DFT results

crystal & symmetry & system & functional & remark & result & lab value \\
\hline
GeSi3 & Cmcm & - & r2SCAN & - & lattice constant a 7.766 Å; lattice constant b 10.97 Å; lattice constant c 3.884 Å; density 3.148 g/cm³; mean distance to the nearest neighbour 2.361 Å; shortest distance from Ge to its first shell of neighbours 2.394 Å & - \\
GaAl4P5 & I-4m2 & - & PBE & - & lattice constant a 3.896 Å; lattice constant c 27.49 Å; density 2.646 g/cm³; mean distance to the nearest neighbour 2.383 Å; shortest distance from Al to its first shell of neighbours 2.380 Å; longest distance from Al to its first shell of neighbours 2.384 Å & - \\
Al₄ZnAg₂Pd & No. 38 & -0.8% equibiaxial strain in (010) & PBEsol & - & lattice constant a 8.142 Å; lattice constant b 3.010 Å; lattice constant c 10.24 Å; density 6.560 g/cm³; mean distance to the nearest neighbour 2.621 Å; shortest distance from Ag to its first shell of neighbours 2.773 Å & - \\
MnCl2 & C2/m & +1.2% biaxial strain in the (001) plane & rev-vdW-DF2 & - & lattice constant a 6.382 Å; lattice constant b 3.693 Å; lattice constant c 6.129 Å; density 3.086 g/cm³; mean distance to the nearest neighbour 2.532 Å; shortest distance from Cl to its first shell of neighbours 2.532 Å & unstrained MnCl2 (C19, R-3m): density = 2.977 g/cm³ \\
SnTa₃S₆ & No. 193 & - & PBEsol & - & lattice constant a 5.728 Å; lattice constant c 14.50 Å; density 6.883 g/cm³; mean distance to the nearest neighbour 2.496 Å; shortest distance from Ta to its first shell of neighbours 2.458 Å; longest distance from Ta to its first shell of neighbours 2.475 Å & - \\
FeB-type TiSi & Pnma & at 4 GPa & PBE & - & lattice constant a 6.460 Å; lattice constant b 3.621 Å; lattice constant c 4.968 Å; density 4.342 g/cm³; mean distance to the nearest neighbour 2.467 Å; shortest distance from Si to its first shell of neighbours 2.387 Å & TiSi (Pnma): a = 6.55, b = 3.64, c = 4.99 Å (published cell of synthetic TiSi, on the paper's own axes); TiSi (Pnma) at ambient pressure: density = 4.21 g/cm³ (X-ray) \\
Te₆O₁₁Br₂ & No. 63 & - & r2SCAN & - & lattice constant a 11.99 Å; lattice constant b 6.954 Å; lattice constant c 15.69 Å; density 5.594 g/cm³; mean distance to the nearest neighbour 2.036 Å; shortest distance from O to its first shell of neighbours 1.901 Å & a = 11.816, b = 6.88, c = 15.823 Å (diffraction, on the paper's own axes) \\
Zn8S2Se3Te3 & Pm & -4.5% biaxial strain in the (001) plane & PBE & - & lattice constant a 6.816 Å; lattice constant b 3.939 Å; lattice constant c 13.87 Å; density 5.381 g/cm³; mean distance to the nearest neighbour 2.430 Å; shortest distance from S to its first shell of neighbours 2.329 Å & - \\
L12 PdNi₃ & No. 221 & - & PBEsol & - & lattice constant a 3.587 Å; density 10.16 g/cm³; mean distance to the nearest neighbour 2.536 Å & - \\
ZrHfN₂Br₂ & - & free-standing 2D crystal & LDA & - & lattice constant a 3.570 Å; mean distance to the nearest neighbour 2.348 Å; height between the outermost atoms 6.452 Å; shortest distance from Br to its first shell of neighbours 2.830 Å; longest distance from Br to its first shell of neighbours 3.152 Å & - \\
sodium sulfide (Na₂S) & No. 194 & - & PBE & - & lattice constant a 4.661 Å; lattice constant c 6.647 Å; density 2.072 g/cm³; mean distance to the nearest neighbour 2.848 Å & Na2S (C1, Fm-3m): density = 1.856 g/cm³ \\
rock-salt GeSe & Fm-3m & - & rev-vdW-DF2 & - & lattice constant a 5.639 Å; density 5.617 g/cm³; mean distance to the nearest neighbour 2.819 Å; shortest distance from Ge to another atom 2.819 Å & a = 5.73 Å (high-temperature cubic B1); GeSe (orthorhombic, Pnma): density = 5.52 g/cm³ \\
Ag₂LiNa₂F₅ & No. 44 & at 6 GPa & PBE & - & lattice constant a 3.085 Å; lattice constant b 4.686 Å; lattice constant c 16.92 Å; density 4.937 g/cm³; mean distance to the nearest neighbour 2.208 Å; shortest distance from F to its first shell of neighbours 1.973 Å & - \\
AlGaNP & No. 26 & - & PBEsol & - & lattice constant a 3.505 Å; lattice constant b 6.039 Å; lattice constant c 5.686 Å; density 3.910 g/cm³; mean distance to the nearest neighbour 2.041 Å & - \\
GaScYN₃ & No. 44 & - & PBEsol & - & lattice constant a 3.194 Å; lattice constant b 4.661 Å; lattice constant c 9.490 Å; density 5.773 g/cm³; mean distance to the nearest neighbour 2.190 Å & - \\
GaCr₂AuO₄ & No. 12 & +1% equibiaxial strain in (001) & PBEsol & not the ground state & lattice constant a 12.75 Å; lattice constant b 2.957 Å; lattice constant c 4.976 Å; density 7.771 g/cm³; mean distance to the nearest neighbour 2.001 Å; shortest distance from O to its first shell of neighbours 1.947 Å & - \\